Computed values

Calculations on iron titanium trioxide (FeTiO3) (Pna21) with r2SCAN+U yield a volume of 10.2 Å3/atom. In experiments on FeTiO3 (R-3), the volume is 10.53 Å³/atom (diffraction).
With r2SCAN meta-GGA, we obtain for scandium(III) hydride (ScH3) (R-3c) a volume of 11.4 Å3/atom.
With r2SCAN+rVV10, we obtain for Cd3Ge2Te3Se2 (R3m) a volume of 29.0 Å3/atom.
With r2SCAN meta-GGA, we obtain for SnTi2Hf3B8 (P-6m2) a volume of 10.9 Å3/atom.
With r2SCAN meta-GGA, we obtain for SnZnRu4Pa2 (P4/mmm) a volume of 17.7 Å3/atom.
Calculations on Mo2SiSe2S4 (P-3m1) with optB86b-vdW yield a volume of 18.8 Å3/atom.
Calculations on Rh3Pt4PbO8 (R-3m) with r2SCAN meta-GGA yield a volume of 12.8 Å3/atom.
With r2SCAN meta-GGA, we obtain for Al3AgNaSi (P4/nmm) a volume of 19.6 Å3/atom.
Calculations on OsRuReB6 (Amm2) with r2SCAN meta-GGA yield a volume of 9.0 Å3/atom.
Calculations on Hf3TlN (Cmcm) with r2SCAN meta-GGA yield a volume of 17.9 Å3/atom.
Calculations on Nb4HfN (I4/mmm) with r2SCAN meta-GGA yield a volume of 16.3 Å3/atom.
With r2SCAN meta-GGA, we obtain for HgTl3O4 (Pm-3m) a volume of 15.7 Å3/atom.
With r2SCAN+rVV10, we obtain for aurous chloride (AuCl) (F-43m) a volume of 25.7 Å3/atom.
With r2SCAN meta-GGA, we obtain for Bi(IO3)(SO4) (P21/c) a volume of 14.3 Å3/atom.
With r2SCAN+rVV10, we obtain for SnHf4Pt3S16 (R-3m) a volume of 21.7 Å3/atom.
With r2SCAN+rVV10, we obtain for Ti2PdBa6O11 (Immm) a volume of 15.8 Å3/atom.
With r2SCAN meta-GGA, we obtain for Mn2Sr2OSe2F2 (I4/mmm) a volume of 18.0 Å3/atom.
Calculations on IrSr3 (Cmcm) with optB86b-vdW yield a volume of 34.9 Å3/atom.
With r2SCAN meta-GGA, we obtain for Fe8Tl5Te10 (I4/m) a volume of 27.8 Å3/atom.
With r2SCAN meta-GGA, we obtain for Ti2AuGdO6 (Pmc21) a volume of 11.5 Å3/atom.
Calculations on InMg6NaO8 (Fm-3m) with r2SCANh yield a volume of 10.0 Å3/atom.
With r2SCANh, we obtain for Ge3Si (P-4m2) a volume of 21.9 Å3/atom.
Calculations on BeLiAs (P4/nmm) with r2SCAN meta-GGA yield a volume of 14.4 Å3/atom. In experiments on it, the volume is 14.57 Å³/atom (diffraction).
Calculations on Ni4Nb5P4 (I4/m) with r2SCAN+rVV10 yield a volume of 13.2 Å3/atom.
With r2SCAN meta-GGA, we obtain for TcMoNb2B6 (Amm2) a volume of 9.6 Å3/atom.
With r2SCAN meta-GGA, we obtain for In2La5Ba (P4/mmm) a volume of 34.4 Å3/atom.
With r2SCAN+rVV10, we obtain for Sc10O6Se9 (C2/m) a volume of 17.8 Å3/atom.
Calculations on VCo (Pm-3m) with r2SCAN meta-GGA yield a volume of 12.1 Å3/atom.
Calculations on mercury(II) sulfide (HgS) (Pnma) with r2SCAN meta-GGA yield a volume of 25.9 Å3/atom. Experimentally, HgS (F-43m) has a volume of 25.05 Å³/atom (diffraction).
With revTPSS, we obtain for Rh2InYO6 (Pmc21) a volume of 11.2 Å3/atom.
Calculations on Zn4GeAs2S3 (I-4m2) with r2SCAN meta-GGA yield a volume of 20.8 Å3/atom.
Calculations on α-aluminum orthoarsenate with r2SCAN meta-GGA yield a volume of 13.8 Å3/atom. Experiment gives it a volume of 13.68 Å³/atom (diffraction).